HSE06 gives Rb3PS4 (Pnma) a theoretical smallest valence-to-conduction band separation at the same k-point of 4.08 eV and a theoretical band gap in the presence of spin-orbit coupling of 4.07 eV. PET-MAD, on structures that it relaxed and DFT didn't gives the (010) surface of Os2Ir (Cmcm) (remark: on (010)) a H2 dissociation barrier starting from the gas-phase molecule, with energies and relaxed structures from a machine-learned interatomic potential of 0.00 eV. HSE06 gives CaAg2SiS4 (I222) a mean atomic volume of 22 Å³ per atom. r2SCAN gives the neon interstitial in hafnium aluminum carbide (Hf2Al4C5) (R-3m) a Ne–host binding energy for a single guest atom of -4.33 eV, an excess volume of the cell with one added Ne atom over the pristine cell of 8.8 Å3 and a ΔM_tot of the cell on adding one Ne atom of 0.00 Bohr magnetons. r2SCAN+rVV10 gives calcium magnesium antimonide (CaMgSb) (I4/mmm) an elongation of the crystal's equilibrium form of 1, a Wulff shape flatness of 1.323, a surface area fraction of the dominant form on the equilibrium crystal shape of 32 %, a weighted surface energy of the Wulff shape of 0.75 J m⁻², an E_f of a 5 nm nanoparticle of -0.709 eV/atom and a Wadell sphericity of the Wulff polyhedron of 0.90. a hybrid's calculation of manganese's light (HSE06 ΔSCF on r2SCAN+U's structure, scaled to measurement) gives Zn2Te3O8 (C2/c) an emission energy Eem of Mn²⁺ of 1.67 eV. r2SCAN+rVV10 predicts that strontium magnesium silicide (SrMg5Si2) (Immm) has a G of 39 GPa and a tensile modulus of 91 GPa. PBEsol predicts that the hydrogen interstitial in Mg2Ir5SiB2 (P4/mbm) has a H–host binding energy for a single guest atom of -0.57 eV, an excess volume of the cell with one added H atom over the pristine cell of 2.9 Å3 and a ΔM_tot of the cell on adding one H atom of 0.00 Bohr magnetons. a hydrogen-like model (on r2SCAN+rVV10's band mass) gives the copper interstitial in indium aluminum antimonide (In7AlSb8) (F-43m) (remark: a hydrogen-like estimate) a donor energy level below the bottom of the conduction band of 0.00 eV and a deepest defect level measured from the nearest band edge of 0.00 eV. r2SCAN predicts that NiSi64 (R-3m) has an incompressibility of 98 GPa. r2SCAN+rVV10, against HSE06's band edges gives antimony on the selenium site in magnesium cadmium selenide (Mg4CdSe5) (P3m1) a donor energy level below the bottom of the conduction band of 1.99 eV, an acceptor ionization energy ΔEA from the valence band edge of 1.35 eV and a deepest defect level measured from the nearest band edge of 1.27 eV. HSE06 predicts that Ga2Se3 (P61) has a theoretical bandgap of 1.9 eV. As measured, Ga2Se3 (phase not stated) has a band gap of 1.9 eV. r2SCANh gives lanthanum zinc arsenide (LaZn3As3) (Pnma) a mean atomic volume of 21 Å³ per atom. As measured, it has a volume of 21.41 Å³/atom (296 K, diffraction). r2SCAN+rVV10 gives Sc4In2N (I4/mmm) an elongation of the crystal's equilibrium form of 1, a Wulff shape flatness of 1.792, a surface area fraction of the dominant form on the equilibrium crystal shape of 45 %, a weighted surface energy of the Wulff shape of 1.23 J m⁻², an E_f of a 5 nm nanoparticle of -0.735 eV/atom and a Wadell sphericity of the Wulff polyhedron of 0.87. G0W0@r2SCAN (with r2SCAN's spin-orbit coupling added) gives lead zirconium sulfide (Pb2ZrS4) (Pbam) a theoretical direct bandgap Eg,dir (G0W0 with SOC) of 1.80 eV and a theoretical G₀W₀+SOC gap difference Eg(direct) − Eg(fundamental) of 0.14 eV. DD-r2SCANH with spin-orbit coupling gives orthorhombic InS an excess of the smallest direct bandgap over the fundamental bandgap at the DD-r2SCANH level of 0.60 eV. HSE06 gives K2Zn3SiP4 (Ibam) a total magnetic moment per atom of 0.0 Bohr magnetons per atom. rev-vdW-DF2 predicts that rhodium tungsten sulfide (RhW7S16) (Amm2) has a theoretical density of 7.27 g cm⁻³, an energy relative to competing phases of 98 meV atom⁻¹ and a N(EF) of 0.11 per eV per atom. r2SCAN predicts that Tb6FeBi2 intermetallic (P-62m) has a theoretical density of 9.28 g cm⁻³, an energy relative to competing phases of 11 meV atom⁻¹ and a N(EF) of 0.59 per eV per atom. PBEsol gives magnesium indium niobium fluoride (MgIn7Nb8F48) (R-3) a heat of formation of -2.8 eV/atom. r2SCAN+rVV10 predicts that Na2Au3Bi5 intermetallic (Ibam) has a heat of formation of -0.1 eV/atom. r2SCAN gives the (10-11) facet of sodium copper germanide (Na6CuGe2) (R-3m) a work function of 2.4 eV. the study of a defect (r2SCAN+rVV10, against HSE06's band edges) predicts that the sulfur interstitial in InSiTe3 (P-31m) has a mid-gap defect formation energy in the most favourable chemical-potential limit of 1.63 eV and a ΔEf of the interstitial (EF at mid-gap, μ of the pure element) of 0.71 eV. r2SCAN predicts that the (110) facet of calcium niobium oxide (Ca2Nb3O8) (C2/m) has a γ_surf of 0.7 J m⁻². r2SCAN predicts that MgCoAl4 (Cmcm) has a mean atomic volume of 16 Å³ per atom. r2SCAN predicts that CeAsS (Pnma) has an incompressibility of 70 GPa. r2SCAN gives Gd2ZrO5 (Pnma) a heat of formation of -3.7 eV/atom. r2SCAN predicts that Mn3Cu intermetallic (C2/m) has a mean atomic volume of 14 Å³ per atom. r2SCAN+U, scaled to measurement gives thallium calcium chloride (TlCaCl3) (Pnma) a r²SCAN+U emission energy Eem of Mn²⁺ of 2.15 eV. r2SCAN+U, scaled to measurement gives CaPdTeO6 (P-31c) (remark: relaxed in a mixed state, so perhaps too high) a r²SCAN+U emission energy Eem of Mn²⁺ of 2.52 eV. r2SCAN gives mercury tungsten oxide (Hg2WO4) (C2/c) a theoretical density of 9.39 g cm⁻³, an energy relative to competing phases of -29 meV atom⁻¹ and an atomisation energy per atom of 4.39 eV/atom. r2SCAN+rVV10 predicts that the (311) facet of hafnium cadmium nitride (Hf4Cd2N) (Fd-3m) has a γ_surf of 1.9 J m⁻².